## KNaIn2Po4 (space group P4/mcc)
r2SCAN+rVV10 results
modulus of rigidity: 11 GPa
elastic modulus: 29 GPa

## Hg2SnSe4 (space group I-4)
G₀W₀@r2SCAN results
smallest vertical quasi-particle gap at the G₀W₀ level with an r²SCAN reference: 1.08 eV
offset of the smallest direct gap above the band gap in G0W0 starting from r2SCAN: 0.00 eV

## crednerite CuMnO₂
DFT (PBE) results
net spin moment: 0.00 μB per atom

## NbMn2Fe4Ga6 (space group Immm)
DFT (r2SCAN) results
ρ: 7.84 g/cc
E_hull (compound itself excluded from the hull): 49 meV/atom
atomization energy per atom: 3.91 eV atom⁻¹
D(EF): 0.33 per eV per atom

## SbTeI (space group P3m1)
G0W0 with spin-orbit coupling results
calculated band gap: 0.90 eV
lab value: SbTeI (phase not stated): optical gap = 1.25 eV (along c, E parallel to c)

## ZnIn₂Te₄ (space group Fd3̄m)
HSE06+D3 results
calculated direct band gap: 0.85 eV
ρ: 6.43 g/cc
E_hull (compound itself excluded from the hull): 83 meV/atom
lab value: ZnIn2Te4 (defect chalcopyrite, I-4): density = 5.83 g/cm³; ZnIn2Te4 (phase not stated): smallest direct gap = 1.87 eV (300 K, unpolarized reflection)

## Zr7Ta5Si6 (space group P-4m2)
DFT (PBE) results
net spin moment: 0.00 μB per atom

## Ba₃AgFeS₅ (space group P1̄)
r2SCAN+rVV10 results
largest local moment: 3.52 Bohr magnetons
μ0M: 0.00 T
E(lowest non-FM order) − E(FM): -32 meV per magnetic atom

## SrCdSe₂ (space group R3m)
r2SCAN+rVV10 results
ρ: 4.34 g/cc
E_hull (compound itself excluded from the hull): 269 meV/atom
atomization energy per atom: 3.46 eV atom⁻¹

## rock-salt TaC (100) (space group Fm3̄m)
DFT (r2SCAN) results
surface energy σ: 1.68 J m⁻²
lab value: TaC (phase not stated): mean surface energy = 1.29 J/m² (1373 K)

## Li₁₃Sn₂ (space group P3̄m1)
DFT (PBE) results
volume: 18.6 Å³ per atom

## PbAlF₅ (space group P4/nmm)
hybrid DFT (HSE06) results
calculated band gap: 5.80 eV

## RbOH·H₂O (space group Cmc2₁)
hybrid DFT (HSE06) results
calculated direct band gap: 6.13 eV

## MnTcO₃ (space group R3c), double counting: following, kelvin: 600
PBEsol+DMFT at 600 K results
magnetic-ion share of the DOS at whichever edge of that gap has the smaller share: 69 %

## Li₈Pb₃ (space group R3̄m)
DFT (PBE) results
ρ: 5.33 g/cc
E_hull (compound itself excluded from the hull): -2 meV/atom
atomization energy per atom: 2.30 eV atom⁻¹
D(EF): 0.22 per eV per atom

## alpha-CoI2 (space group P-3m1)
hybrid DFT (HSE06) results
calculated band gap: 2.75 eV

## AuScO2 (space group P63/mmc)
hybrid DFT (HSE06) results
calculated band gap: 3.01 eV

## Cs3LiPb4 (space group Cmcm)
DFT (PBE) results
net spin moment: 0.00 μB per atom

## Ba₂MnZn₂P₂O₂ (space group I4/mmm)
DFT (r2SCAN) results
ρ: 5.54 g/cc
E_hull (compound itself excluded from the hull): 92 meV/atom
atomization energy per atom: 4.07 eV atom⁻¹
D(EF): 0.06 per eV per atom

## BiMn3Sb5O18 (space group P3)
r2SCAN+U results
remark: the magnetic order is undecided
net spin moment: 0.00 μB per atom

## PtC₂O₂Cl₂ (space group Cmcm)
r2SCAN+D4 results
net spin moment: 0.00 μB per atom

## cubic GeTe
hybrid DFT (HSE06) results
calculated band gap: 0.49 eV
lab value: GeTe (amorphous): optical gap = 0.5 eV (300 K, photon energy where absorption coefficient is 100 cm-1, optical absorption)

## ZnBe2N2 (space group P63mc)
r2SCANh results
volume: 8.1 Å³ per atom

## TlTe (space group R3m)
vdW-DF-cx results
ρ: 7.57 g/cc
D(EF): 0.15 per eV per atom
lab value: TlTe (tetragonal, I4/mcm): density = 8.42 g/cm³

## PbHfO3 (space group P4mm)
r2SCAN+rVV10 results
volume: 14.2 Å³ per atom
lab value: PbHfO3 (Pbam): volume = 14.12 Å³/atom (diffraction)

## GdLuMn₂I (space group P6₃mc)
r2SCAN+rVV10 results
modulus of rigidity: 32.9 GPa
elastic modulus: 80 GPa

## CsLi₂AsS₄ (space group I4̄2m)
DFT (PBEsol) results
net spin moment: 0.00 μB per atom

## Na₂WO₄ (space group I4̄2d)
hybrid DFT (HSE06) results
net spin moment: 0.00 μB per atom

## PtRhTe₂I₂ (space group C2/m)
hybrid DFT (HSE06) results
calculated band gap: 0.82 eV

## ReFeB (space group Pnma), no spin
DFT (r2SCAN) results
volume: 9.8 Å³ per atom

## SrMgPt (space group Pnma)
DFT (r2SCAN) results
volume: 24.0 Å³ per atom

## Na2Co3O6 (space group C2/m)
DFT (r2SCAN) results
remark: the magnetic order is undecided
largest local moment: 0.25 Bohr magnetons
μ0M: 0.00 T
unsigned degree of spin polarisation at EF: 0.0 %
E(lowest non-FM order) − E(FM): -1 meV per magnetic atom